First-principles data

MoNi2Ga (P4/mmm)
functional: r2SCAN meta-GGA
resistivity ρ at 300 K: 19.1 μΩ·cm

Fe$_5$Sn (P$\bar{3}$m1, no. 164)
functional: r2SCAN meta-GGA
a: 4.176 angstrom
unit-cell edge length c: 5.230 angstrom
ρ$_{calc}$: 8.365 g/cm^3
average nearest-neighbor distance: 2.485 angstrom

Ca$_5$SSe$_4$ (Immm, no. 71)
functional: DFT (PBEsol)
lowest zone-center optical phonon frequency (negative if imaginary): 78.66 cm^-1
mean clamped-ion dielectric constant: 5.718
isotropic average of the lattice thermal conductivity tensor at 300 K: 9.582 W/mK
average lattice thermal conductivity of the isotopically pure crystal at 300 K: 10.05 W/mK
long-wavelength index of refraction (isotropic average): 2.391

rock salt CaTe
functional: DFT-LDA
mean atomic volume: 30.1 A^3/atom
lab value: volume = 31.93 Å³/atom (diffraction)

Sc$_4$ZrN$_4$ (I4/m, no. 87)
functional: DFT (PBEsol)
remark: without LO-TO splitting
top zone-centre optical mode: 545 cm^-1

NbMoSe3Te (P3m1), -3% biaxial strain in the (0001) plane, other dimensions held
functional: rVV10
lowest zone-center optical phonon frequency (negative if imaginary): 25.56 cm^-1

LaAuS2 (P21/m), +1.2% uniaxial strain along [100]
functional: DFT (PBEsol)
longest La–neighbour distance in the first coordination sphere: 2.887 angstrom
average transverse strain: -0.314 %

tetradymite (Bi$_2$Te$_2$S), uniaxial strain ε = -3% along [11$\bar{2}$0]
functional: HSE06 hybrid DFT
calculated smallest direct gap: 0.820 eV
lab value: unstrained Bi2Te2S (R-3m): band gap = 0.22 eV (polycrystal, from the Seebeck coefficient against temperature)